First-principles data

LaYH2O4 in Pm, neutral H interstitial, 32-atom cell by SCAN → calculated largest eigenvalue gap in the neighborhood of the Fermi level 2.650 eV, calculated highest occupied to lowest unoccupied eigenvalue gap 1.721 eV
ZrO2(100) slab in No. 12, d_slab = 12.6 Å by revPBE → IP 7.0 eV
KMnP in P4/nmm, (100) surface, 3.8 Å film by DFT-PBE (remark: not the ground state) → electron work function 3.3 eV
defect chalcopyrite Ga2CdSe4 in No. 82 by PET-OMAD-S (machine-learned potential) → formation energy from the elements -0.6 eV atom⁻¹
rock salt VO by DFT-PBEsol → DOS near EF (about ±0.4 eV) 1.117 states/eV per atom
ordered GeS0.5Se0.5 in No. 11, ultrathin sheet, 2-layer slab by DFT-PBE → electron affinity 3.5 eV
GaAs(110) slab, d_slab = 8.0 Å by MACE-MPA-0 (machine-learned potential) → specific surface energy 0.6 J m⁻²; vs observed: surface energy 0.86 J/m² (zinc-blende, (110) face)
BiSbTe2Se in R3m, sheet, 3 layers by PBE+D3(BJ) (remark: doubtful) → IP 5.5 eV
alpha-quartz GeO2(0001) slab in No. 152, d_slab = 5.7 Å by DFT-PBEsol → electron affinity 6.2 eV
Ni2Pt(010) slab in No. 11, d_slab = 5.3 Å by DFT-PBEsol → net spin moment 0.6 μ_B/atom
HfTa in R-3m, (11-20) surface, 9.1 Å film by DFT-PBEsol → specific surface energy 2.1 J m⁻²
In3NPAs in No. 156, substitutional O on the N site (ON), 11.1% O doping by DFT-PBEsol → DOS near EF (about ±0.4 eV) 0.109 states/eV per atom
ordered Mg0.5Zn0.5O in No. 156, substitutional Cu on the Zn site (CuZn) (site 3 of 4), 1 out of 12 by DFT-r2SCAN → unit-cell edge length a 3.255 Å, lattice constant c 20.59 Å, average bond length at the dopant site (4 nearest neighbors) 1.985 Å, ΔV/V (per-atom volumes) -0.039 %
HfSe2(001) slab in No. 14, d_slab = 9.7 Å by DFT-r2SCAN → electron affinity 4.2 eV
orthorhombic SiP in No. 36 by PBEsol+D3 (remark: doubtful: it includes the strain energy of another functional's geometry) → formation energy from the elements -0.1 eV atom⁻¹; vs observed: formation enthalpy -62 kJ/mol (298 K, relative to white phosphorus)
AlGa3O6 in R3, Zr substituting for Al, 1 in 4 by DFT-PBEsol → unit-cell edge length a 5.019 Å, lattice constant c 13.53 Å, average bond length at the dopant site (6 nearest neighbors) 2.081 Å, ΔV/V (per-atom volumes) 4.565 %
Fe in No. 225 by PET-MAD-S 1.6 (machine-learned potential) → volume 10 A^3/atom; vs observed: Fe (Im-3m): volume 11.84 Å³/atom (diffraction)
AgGaS2, (110) film, about 8 Å thick (on the ordered crystal's own axes) by DFT-HSE06 → calculated band-gap energy 2.8 eV
PtPd in I41/amd, (110) surface, 7.0 Å film by DFT-PBE → DOS near EF (about ±0.2 eV) 2.024 states/eV per atom
ordered In0.8Ga0.2Sb(100) slab in No. 119, d_slab = 9.3 Å by optB88-vdW → IP 4.7 eV
WP2 in C2/m, (100) surface, 14.8 Å film by PW91 (remark: doubtful: it includes the strain energy of another functional's geometry) → specific surface energy 1.5 J m⁻²
Al5InAs5P in Cm by GFN1-xTB (tight binding) → aggregate compressional wave velocity VP 4.908 km s⁻¹, polycrystalline shear wave velocity 2.473 km s⁻¹, elastic-constant Debye temperature TD 293.7 K
Ti4PdPt3SnSi3 in R3m by rSCAN → volume 17 A^3/atom
MoHfN2O2(001) slab in No. 12, d_slab = 13.0 Å by DFT-r2SCAN → nearest-neighbor distance averaged over all atoms 1.879 Å, separation of the film's two opposite outermost atomic planes 13.22 Å, shortest interatomic distance 1.680 Å
B32 AlLi, substitutional Zn on the Al site (ZnAl), 12.5% Zn doping by PBE+D3 (remark: doubtful) → DOS near EF (about ±0.4 eV) 0.163 states/eV per atom
tetragonal SnBaF4, ultrathin sheet, number of layers: 1 by PBE+D3 → electron affinity 1.3 eV
CoMgO2 in No. 166, substitutional Bi on the Co site (BiCo), 14.3% Bi doping by DFT-PBEsol (remark: doubtful) → DOS near EF (about ±0.4 eV) 0.423 states/eV per atom, spin polarisation of the electronic states near the Fermi level -99.88 %
hcp Co in P63/mmc, Fe substituting for Co, 1 in 36 by DFT-PBEsol → substitution energy 0.2 eV
V2MgO6(010) slab in No. 12, d_slab = 5.2 Å by DFT-PBEsol → calculated band-gap energy 2.6 eV
GeSi4C in No. 8 by DFT-PBE → shortest interatomic distance 1.913 Å
ordered GaTe0.5Se0.5, neutral Te vacancy (VTe) (site 3 of 3) in a sheet, 36-site supercell by DFT-PBE (remark: doubtful) → electron affinity 4.1 eV
CrO3 in No. 40, substitutional vanadium on the Cr site, 25% V doping by PBE+D3(BJ) → unit-cell edge length a 5.828 Å, lattice constant b 8.330 Å, lattice constant c 4.735 Å, average bond length at the dopant site (4 nearest neighbors) 1.727 Å, ΔV/V (per-atom volumes) -1.491 %